First-principles data

When unstrained MoP (P-6m2) is measured, the band gap is 0 eV (a metal, no gap).
Task: estimate the r2SCAN+D3(BJ)-ATM result for hexagonal MoP (shear strain of +2.4% between the [11-20] and [0001] directions).
Answer: computed band-gap energy 0.00 eV

Task: estimate the rev-vdW-DF2 result for Al2SSe2 in P-3m1.
Answer: direction-averaged hole mass mh (harmonic mean) 0.367 m_e

Q: What does MS-PBEl give for HfZrS3Te in P3m1 (remark: doubtful: it includes the strain energy of another functional's geometry)?
A: The heat of formation is -1.37 eV per atom.

Q: What does r2SCAN meta-GGA give for Sr4Bi2Se in I4/mmm, #139?
A: The computed band-gap energy is 0.60 eV.